First-principles data

Within GGA-PBE, a neutral Sc vacancy in a sheet of ScGaS3 (35-atom cell) (remark: doubtful: the moment doesn't fit the electron count, so bands are partly filled on this k-mesh) is found to have a calculated largest spacing between adjacent energy levels near the Fermi level of 0.613 eV and a calculated highest occupied to lowest unoccupied eigenvalue gap of 0.000 eV.
Within GGA-PBE, the point defect C_N (site 1 of 2) in Li16Nb2N8O [R-3] (on 1 of 8 sublattice sites) is found to have a calculated largest spacing between adjacent energy levels near the Fermi level of 2.748 eV and a calculated highest occupied to lowest unoccupied eigenvalue gap of 0.000 eV.
stannite-type CuZn2InSe4 was studied in PBE+D3(BJ), where its calculated largest spacing between adjacent energy levels near the Fermi level equals 0.320 eV and its calculated highest occupied to lowest unoccupied eigenvalue gap equals 0.320 eV.
Experimentally, MgZn2O3 (alloy, P63mc) has a band gap of 3.99 eV (film, optical transmission). Within PW91, MgZn2O3 [Immm] is found to have a calculated largest spacing between adjacent energy levels near the Fermi level of 1.885 eV and a calculated highest occupied to lowest unoccupied eigenvalue gap of 1.885 eV.